Simulation summary

Q: What does HSE give for ScZr4Tl [Cmmm]?
A: The V/N is 23.3 Å^3/atom.

Q: What does PET-OMAD-S (machine-learned potential) give for GaPTe$_2$Se$_2$ [P1, #1] (remark: doubtful: it relaxed to a cell whose proportions differ from the given one's by over 8%)?
A: The frequency of the lowest Γ-point optical mode (negative values denote imaginary frequencies) is 51.47 1/cm.

Task: estimate the GGA-PBEsol result for BaSr$_2$O$_3$ [P$\bar{3}$m1, #164].
Answer: formation energy per atom -2.75 eV/atom

Task: estimate the GGA-PBEsol result for WTaNbRu$_3$ [P4mm, #99].
Answer: frequency of the lowest Γ-point optical mode (negative values denote imaginary frequencies) 62.07 1/cm

Task: estimate the HSE result for NbCo$_3$S$_4$ [P$\bar{4}$3m, #215] (remark: not the ground state).
Answer: maximum atom-resolved spin moment 2.054 μ_B

Q: What does GGA-PBEsol give for SrO$_4$ [C2/c, #15]?
A: The formation energy per atom is -1.12 eV/atom.

Q: What does GGA-PBEsol give for SrMnGe [P4/nmm, #129] (uniaxial [001] strain of +1%)?
A: The V/N is 23.9 Å^3/atom.
Experimentally, unstrained SrMnGe (P4/nmm) has a volume of 24.24 Å³/atom (diffraction).

Q: What does r²SCAN give for CsAgSnCl6 [P312] (+6.75% shear strain between [11-20] and [1-100])?
A: The frequency of the lowest Γ-point optical mode (negative values denote imaginary frequencies) is 20.81 1/cm, the orientationally averaged electronic relative permittivity ε$_r$,∞ is 2.612 and the isotropically averaged refractive index n(λ → ∞) is 1.616.

Q: What does AM05 give for K [Im$\bar{3}$m, #229] ((001)-plane biaxial strain: +2%)?
A: The V/N is 75.1 Å^3/atom.
Experiment gives unstrained K (Im-3m) a volume of 75.62 Å³/atom (diffraction).

Task: estimate the HSE result for MgZn2S2Se [P3m1].
Answer: calculated energy gap 2.85 eV

Q: What does PET-OMAD-S (machine-learned potential) give for TaB [Cmcm, #63] (remark: without LO-TO splitting)?
A: The maximum zone-center phonon frequency (no LO-TO splitting) is 604 1/cm.

Task: estimate the r2SCAN+D3(BJ) result for YVS$_4$ [P$\bar{1}$, #2] (at a pressure of 2 GPa) (remark: without LO-TO splitting).
Answer: maximum zone-center phonon frequency (no LO-TO splitting) 548 1/cm